First-principles data

crystal & space group & case & functional & remark & V/N [Å^3/atom] & experimental value \\
\hline
kesterite CZTSe & I$\bar{4}$ & biaxially strained by +1.2% in the (001) plane & PBE+D3(BJ) & - & 23.5 & unstrained Cu2ZnSnSe4 (I-42m): volume 22.93 Å³/atom (diffraction) \\
ordered GaP$_{0.25}$As$_{0.75}$ & Pm & at a pressure of 1.5 GPa & PBEsol+D3 & - & 21.6 & - \\
Ti$_5$Nb$_2$C$_3$N$_4$ & R3m & at a pressure of 16 GPa & GFN1-xTB (tight binding) & doubtful: the cell isn't fully relaxed & 8.3 & - \\
brannerite-type zinc metavanadate & C2/m & at a pressure of 8 GPa & DFT-PBEsol & - & 10.2 & ZnV2O6 (C2) at ambient pressure: volume 11.07 Å³/atom (diffraction) \\
Ba3Hf3Al2 & P-4m2 & at 3 GPa & PET-MAD-S 1.6 (machine-learned potential) & - & 27.1 & - \\
rock-salt YBi & Fm-3m & - & RPBE & - & 32.6 & - \\
Sr$_2$TiRuO$_6$ & P4/mmm & - & DFT-PBE & - & 12.3 & - \\
SmCo₄Sb₆ & I4̄2m, #121 & - & DFT-PBE & - & 20.4 & - \\
aluminum oxide (Al$_2$O$_3$) & R$\bar{3}$ & biaxially strained by -1.5% in the (0001) plane & DFT-PBE & - & 9.0 & unstrained Al2O3 (R-3c): volume 8.47 Å³/atom (diffraction) \\
Y$_3$Pd$_4$ & R$\bar{3}$ & uniaxially strained by +4.5% along [0001] & MEAM (force field) & - & 20.7 & - \\
YRuBi & F$\bar{4}$3m & - & SevenNet-0 (machine-learned potential) & - & 24.3 & - \\
ordered Zr$_{0.5}$Ti$_{0.5}$Se$_2$ & P$\bar{4}$m2 & - & MACE-MPA-0 (machine-learned potential) & - & 22.7 & Zr0.5Ti0.5Se2 (P2/m): volume 23.13 Å³/atom (diffraction) \\
alpha-cristobalite-like carbon dioxide & P4$_1$2$_1$2 & biaxially strained by -2.4% in the (001) plane & DFT-PBEsol & - & 7.3 & unstrained CO2 (Pa-3): volume 14.82 Å³/atom (150 K, diffraction) \\
CoNiSi & F$\bar{4}$3m & - & DFT-PBEsol & - & 12.3 & - \\
α-Rh$_2$As & - & - & MACE-MPA-0 (machine-learned potential) & - & 15.5 & - \\
LaIn$_3$ & Pm$\bar{3}$m & - & CHGNet 0.3.0 (machine-learned potential) & - & 27.5 & - \\